formula & space group & case & functional & remark & volume [Å³/atom] & lab value \\
\hline
orthorhombic Ni$_3$Cd & Pmm2, #25 & - & r2SCAN & doubtful & 13 & - \\
trigonal PtHfMoS$_6$ & P3m1, #156 & - & r2SCAN+rVV10 & - & 20 & - \\
tetragonal Hf$_5$Mn$_4$Cu & P4/mmm, #123 & - & HISS & doubtful: it relaxed to a cell whose proportions differ from the given one's by over 8% & 18 & - \\
trigonal Au$_2$In$_2$Sb & P-3m1, #164 & - & r2SCAN & - & 24 & - \\
trigonal TiMoS$_2$Se$_2$ & P3m1, #156 & uniaxially strained by +3% along [11-20] & LDA & - & 19 & - \\
orthorhombic Mg$_3$MnO$_4$ & Cmmm, #65 & - & PBEsol & not the ground state & 10 & - \\
hexagonal U$_2$Zr & P6/mmm, #191 & - & PBEsol & - & 20 & - \\
CsMnOSe & P4/nmm & - & r2SCAN & not the ground state & 26 & - \\
trigonal Al$_9$Tl$_3$N$_2$ & P-3m1, #164 & - & PBEsol+SOC & - & 18 & - \\
monoclinic C$_5$H$_4$N$_2$O$_2$ & P2$_1$/m, #11 & at 3 GPa & r2SCAN+rVV10 & - & 8 & C5H4N2O2 (P21/m) at ambient pressure: volume = 10.17 Å³/atom (293 K, diffraction) \\
tetragonal Cu$_4$Zn$_3$ & I4/mmm, #139 & - & r2SCAN & - & 12 & - \\
hexagonal SrO & P6$_3$/mmc, #194 & (11-20) plane strained biaxially by +2% & PBEsol & - & 17 & unstrained SrO (Fm-3m): volume = 17.19 Å³/atom (298 K, diffraction) \\